In the lab, Fe3N (P6322) shows an ordered moment of 2 μB (powder, for Fe, SQUID magnetometry). With WC, we obtain for ε-triiron nitride (+−+− spin arrangement) a maximum local spin moment of 1.506 Bohr magnetons and an energy relative to the FM-initialized state of 157.1 meV per Fe atom.